Computed values

With r2SCAN+D3(BJ)-ATM, we obtain for ordered LiIn$_{0.5}$Al$_{0.5}$S$_2$ (#121) a heat of formation of -1.36 eV/atom.
Calculations on RhAl$_3$ (#63) with DFT (r2SCAN) yield a heat of formation of -0.68 eV/atom.
Calculations on Au$_2$Bi$_2$O$_2$SSe (#99) with vdW-DF2 (remark: without LO-TO splitting) yield an ω$_{max}$(Γ) of 374 cm-1.
With SevenNet-l3i5 (machine-learned potential), we obtain for NiCuAl (#38) a minimum optical phonon frequency ω$_{min}$ at the Γ point (imaginary modes negative) of 70.68 cm-1.
Measurements on MgGeO3 (C2/c) find a volume of 10.88 Å³/atom (293 K, diffraction). Calculations on MgGeO$_3$ (#155) with DFT (LDA) yield an atomic volume of 9.4 Å3/atom.
With PBEsol+DMFT, we obtain for VZrCN (P4/nmm) a calculated E$_{gap}$ of 0.00 eV.
With MS1, we obtain for PtCu$_3$ (#47) an electronic density of states near the Fermi level (within about 0.2 eV) of 0.356 states/eV per atom and a Fermi velocity averaged over the Fermi surface of 6.639 10⁵ m/s.
With DFT (r2SCAN), we obtain for ZrTeHCl (#160) (remark: doubtful: it includes the strain energy of another functional's geometry) a heat of formation of -1.26 eV/atom.
With LDA (VWN), we obtain for TiMo$_6$ (#166) a calculated E$_{gap}$ of 0.00 eV.
With hybrid DFT (HSE06), we obtain for Sc$_2$TiGaC (#123) a single-crystal elastic constant C33 of 315.8 GPa, a single-crystal elastic constant C44 of 100.7 GPa, a Poisson's ratio (Voigt–Reuss–Hill average) of 0.173, a longitudinal sound speed in the polycrystalline material of 7.753 km/s, an isotropic aggregate V$_S$ of 4.874 km/s and a Debye characteristic temperature from elastic data of 628.5 K.
Calculations on Sr2Ca2Cd2As2SbP (Cm) with DFT-PBEsol yield an atomic volume of 26.6 Å3/atom.
Calculations on purple plague (AuAl$_2$) (#225) (+1.2% biaxial strain parallel to (001)) with hybrid DFT (HSE06) yield a minimum optical phonon frequency ω$_{min}$ at the Γ point (imaginary modes negative) of 222.0 cm-1.
With DFT (r2SCAN), we obtain for ordered Ba$_{0.25}$Sr$_{0.75}$NiSi (#107) an electronic density of states near the Fermi level (within about 0.4 eV) of 0.649 states/eV per atom.
With hybrid DFT (HSE06), we obtain for Pb2AlTaO6 (Fm-3m) (at 3 GPa) an atomic volume of 11.9 Å3/atom.
Calculations on ordered CdGeAs$_{0.5}$P$_{1.5}$ (#5) (under uniaxial strain of +2% in the [100] direction, other dimensions fixed) with DFT (r2SCAN) (remark: without LO-TO splitting) yield an ω$_{max}$(Γ) of 359 cm-1.
Calculations on CGeSi$_4$ (#44) with DFT-PBEsol yield a heat of formation of 0.25 eV/atom.
With DFT-PBEsol, we obtain for Ba$_2$MgMoO$_6$ (#225) a bulk modulus K of 135 GPa.
With PET-MAD-S 1.6 (machine-learned potential), we obtain for TaAg$_2$Cu$_3$ (#99) (pressure: 4 GPa) (remark: without LO-TO splitting) an ω$_{max}$(Γ) of 231 cm-1.
With PET-OMAD-S (machine-learned potential), we obtain for Tl3InP2Sb2 (C2) a bulk modulus K of 44 GPa.
With PBEsol on HSE06 bands+SOC, we obtain for Al4P3Sb (Amm2) (+2% uniaxial strain along [100]) an electron mobility averaged over all directions at 300 K of 496.7 cm²/(V s), an electron mobility parallel to the applied stress at 300 K of 467.7 cm²/(V s), a mean electron mobility transverse to the applied stress at 300 K of 511.2 cm²/(V s), a hole mobility at 300 K averaged over x, y and z of 318.3 cm²/(V s), a longitudinal hole mobility μ$_h$ (along the stress, T = 300 K) of 642.8 cm²/(V s) and a mean hole mobility transverse to the applied stress at 300 K of 156.0 cm²/(V s).
Calculations on Nb$_4$GeC$_2$Sb (#187) with LAK (remark: doubtful: it includes the strain energy of another functional's geometry) yield a heat of formation of -0.48 eV/atom.
Experimentally, BP (F-43m) has a smallest direct gap of 4.25 eV (film, photo- and electroreflectance). With r2SCAN0, we obtain for wurtzite BP (P63mc) (+0.5% biaxial strain in the (10-10) plane) a calculated lowest direct band-gap energy E$_{dir}$ of 4.396 eV, a strain energy E$_s$ of 0.759 meV per atom and a mean biaxial stress (tension positive) of 2.417 GPa.
Measurements on unstrained MoP (P-6m2) find a volume of 14.35 Å³/atom (diffraction). With PET-OMat-S (machine-learned potential), we obtain for hexagonal MoP (+1% biaxial strain parallel to (11$\bar{2}$0)) an atomic volume of 14.7 Å3/atom.
With PET-OMat-S (machine-learned potential), we obtain for Ni$_4$Al$_3$Ge (#229) a heat of formation of -0.51 eV/atom.